{"compound": "Cd2Cs2Cl3I3", "space_group": "P-4m2, tetragonal", "method": "DFT (PBE)", "average volume per atom [A^3/atom]": 37.4}
{"compound": "SnMgSTe", "space_group": "R3m", "system": "-0.5% biaxial strain in the (0001) plane", "method": "r²SCAN+rVV10", "average volume per atom [A^3/atom]": 25.4}
{"compound": "TaScC2", "space_group": "R-3m, rhombohedral", "method": "PET-OMAD-S (machine-learned potential)", "average volume per atom [A^3/atom]": 11.4}
{"compound": "tetragonal hafnium oxide", "system": "-1.6% axial strain in the [100] direction", "method": "vdW-DF2", "average volume per atom [A^3/atom]": 12.0, "experimental value": "unstrained HfO2 (P21/c): volume = 11.53 Å³/atom (diffraction)"}
{"compound": "Si3Ge2Sn", "space_group": "Imm2, orthorhombic", "system": "biaxial ε∥ = -1.2%, (001) plane", "method": "DFT (PBEsol)", "average volume per atom [A^3/atom]": 22.7}
{"compound": "Ni2IrCoSi4", "space_group": "Pm, monoclinic", "method": "SevenNet-l3i5 (machine-learned potential)", "average volume per atom [A^3/atom]": 12.7}
{"compound": "BiNi2Br", "space_group": "R-3m, rhombohedral", "system": "under 2 GPa", "method": "DFT (PBE)", "average volume per atom [A^3/atom]": 18.5}
{"compound": "zirconium silicate", "space_group": "I41md, tetragonal", "method": "SevenNet-0+D3(BJ) (machine-learned potential)", "average volume per atom [A^3/atom]": 10.4, "experimental value": "ZrSiO4 (I41/amd): volume = 10.91 Å³/atom (diffraction)"}
{"compound": "Fe2P-type palladium silicide", "system": "biaxial ε∥ = -3%, (0001) plane", "method": "WC", "average volume per atom [A^3/atom]": 13.9, "experimental value": "unstrained Pd2Si (P-62m): volume = 13.94 Å³/atom (diffraction)"}
{"compound": "ellisite (Tl3AsS3)", "system": "under 4 GPa", "method": "PET-OMAD-S (machine-learned potential)", "average volume per atom [A^3/atom]": 22.9, "experimental value": "Tl3AsS3 (R3m) at ambient pressure: volume = 26.41 Å³/atom (diffraction)"}
{"compound": "ZrWS2", "space_group": "Pmm2", "system": "-3% uniaxial strain along [010]", "method": "PET-MAD-S 1.6 (machine-learned potential)", "average volume per atom [A^3/atom]": 15.9}
{"compound": "indium monotelluride", "space_group": "Pnnm, orthorhombic", "method": "DFT (PBEsol)", "average volume per atom [A^3/atom]": 30.0, "experimental value": "InTe (Fm-3m): volume = 29.22 Å³/atom (diffraction)"}